Calculated properties

Crystal & Space group & Theory & V/N [Å³ per atom] & measured \\
\hline
Sn$_5$Mg$_2$Se$_3$Te$_4$ & Imm2, orthorhombic & DFT-PBEsol & 27.7 & - \\
Sb$_2$Te$_3$ & R-3c, rhombohedral & hybrid DFT (HSE06) & 35.9 & Sb2Te3 (R-3m): volume = 31.97 Å³/atom (302 K, diffraction) \\